Calculated properties

SevenNet-l3i5 (machine-learned potential) run on InBSb2 (R3m, no. 160) finished: bulk modulus = 44 GPa
DFT-PBEsol run on SnSi7 (P-43m, no. 215) finished: bulk modulus = 84 GPa
PET-OMat-S (machine-learned potential) run on RhCo4Ni (Cm) finished: bulk modulus = 160 GPa
PBE+SOC run on rock-salt BaSe (Fm-3m, no. 225) finished: bulk modulus = 38 GPa [experimental value: bulk modulus = 36 GPa (NaCl type, mean cation polyhedral modulus, equals crystal's by symmetry)]
MACE-MPA-0+D3(BJ) (machine-learned potential) run on MgSn7O8 (I4mm, no. 107) finished: bulk modulus = 59 GPa
MACE-MPA-0 (machine-learned potential) run on RuCoNi (C2/m, no. 12) finished: bulk modulus = 228 GPa
DFT-PBE run on K2Mg2PSb (P3m1, no. 156) finished: bulk modulus = 21 GPa
DFT-PBEsol run on ZnSe finished: bulk modulus = 65 GPa [experimental value: bulk modulus = 64.9 GPa (polycrystal, ultrasonic pulse-echo overlap)]